HSEsol run on beta-dimagnesium silicide finished: calculated direct gap Eg^dir = 2.56 eV, ρ = 2.03 g/cc, energy above the convex hull of competing phases = -58 meV per atom; vs lab value: smallest direct gap = 2.17 eV, density = 1.99 g/cm³ (cubic, 298 K)
r2SCAN+U run on NaV(SO4)2 (C2/m) finished: calculated direct gap Eg^dir = 1.59 eV
r2SCAN+U run on rhombohedral BiFeO3 (R3c) finished: calculated direct gap Eg^dir = 2.70 eV, calculated band gap in the presence of spin-orbit coupling = 2.50 eV
r2SCAN run on RbNaBe2F6 (C2/m) finished: calculated direct gap Eg^dir = 7.73 eV
HSE06 run on bromine mononitrate (P21/m) finished: calculated direct gap Eg^dir = 4.12 eV
PBE run on sodium aurate (C2/m) finished: calculated direct gap Eg^dir = 1.55 eV
HSE06 run on Ba3Cd2O3Se2 (R3m) finished: calculated direct gap Eg^dir = 2.80 eV
r2SCAN+rVV10 run on CsTaI6 (C2/c) finished: calculated direct gap Eg^dir = 1.17 eV
HSEsol run on Ag2ZnCl4 (I-42m) finished: calculated direct gap Eg^dir = 3.76 eV, ρ = 3.70 g/cc, energy above the convex hull of competing phases = 1 meV per atom
HSE06 run on CsLaCdTe3 (R3m) finished: calculated direct gap Eg^dir = 2.02 eV
HSE06 run on tetragonal silver gallium disulfide finished: calculated direct gap Eg^dir = 2.28 eV; vs lab value: band gap = 2.73 eV (direct)
HSE06 run on LaBS3 (Pna21) finished: calculated direct gap Eg^dir = 3.49 eV, ρ = 3.86 g/cc, energy above the convex hull of competing phases = -35 meV per atom; vs lab value: band gap = 3.18 eV
HSE06 run on NaLi2AlF6 (R3) finished: calculated direct gap Eg^dir = 10.27 eV
HSE06 run on Sr3CaSiI4 (C2/m) finished: calculated direct gap Eg^dir = 0.78 eV
HSE06 run on carbon nitride imide (C2HN3) finished: calculated direct gap Eg^dir = 6.44 eV
r2SCAN0 run on CaHfF6 (Fm-3m) finished: calculated direct gap Eg^dir = 10.82 eV, ρ = 3.62 g/cc, energy above the convex hull of competing phases = 26 meV per atom